Computed values

Task: estimate the PBE+D3(BJ) result for the point defect V_I⁰ (site 2 of 2) in trigonal I₂O₆Zn (P3) (27-atom cell).
Answer: average outward movement of the atoms coordinating the defect site 0.398 Å and largest host-atom relaxation distance 0.771 Å

As measured, the (110) surface of ZnS (F-43m) has an electron affinity of 3.8 eV ((110) face, photoemission ionisation energy minus band gap).
Task: estimate the PBE0@PBE result for a zinc-blende ZnS(110) slab (F4̄3m) (15.1 Å film).
Answer: EA 3.0 eV

Q: What does PBE give for orthorhombic FNbO₇Sb₂ (Cmmm)?
A: The V/N is 12 A^3/atom.

Q: What does PBE give for the point defect In_As⁰ (site 2 of 7) in triclinic As₇Ga₅In₂ (P1) (28-atom cell)?
A: The average outward movement of the atoms coordinating the defect site is 0.110 Å and the largest host-atom relaxation distance is 0.152 Å.